Q: What does revPBE+D3 give for Magnéli phase Ti$_4$O$_7$?
A: The magnetic moment per atom is 0.08 μB per atom.

Q: What does RPBE give for NaYTe$_4$O$_{10}$ (space group P4$_2$/nbc, tetragonal)?
A: The average volume per atom is 18.7 Å3/atom.
Measurements on NaYTe4O10 (P42/nbc) find a volume of 16.82 Å³/atom (298 K, diffraction).

Task: estimate the B3LYP result for thorianite (ThO$_2$).
Answer: effective isotropic shear modulus μ 91.8 GPa, polycrystalline elastic modulus E 237 GPa, Poisson coefficient ν in the isotropic approximation 0.293, elastic stiffness coefficient c$_{11}$ 365 GPa, elastic stiffness coefficient c$_{12}$ 105 GPa and elastic stiffness coefficient c$_{13}$ 105 GPa
Experiment gives it a shear modulus of 97.2 GPa (298 K, isotropic average from single-crystal elastic constants), a Young's modulus of 240 GPa (typical, dense ceramic), a Poisson's ratio of 0.28 (fluorite, 298 K), a C11 of 367 GPa (cubic, single crystal, 298 K) and a C12 of 106 GPa (cubic, single crystal, 298 K).

Task: estimate the r²SCAN result for OsGe$_2$ (space group C2/m, monoclinic).
Answer: average volume per atom 15.7 Å3/atom

Task: estimate the PBE0 result for CsCl-type TiCo.
Answer: average volume per atom 13.7 Å3/atom

Task: estimate the r²SCAN result for LiBaB$_9$O$_{15}$ (space group R$\bar{3}$c, rhombohedral).
Answer: E$_{form}$ -2.70 eV atom⁻¹

Q: What does r2SCANh give for ReO3-type ScF$_3$?
A: The unit-cell parameter a is 4.024 Å.
Measurements on it find a = 4.011 Å (ReO3 type, 298 K).

Q: What does RPA give for alpha-MnAs (space group P63/mmc) (on the r2SCAN structure)?
A: The E$_{coh}$ is 3.02 eV atom⁻¹.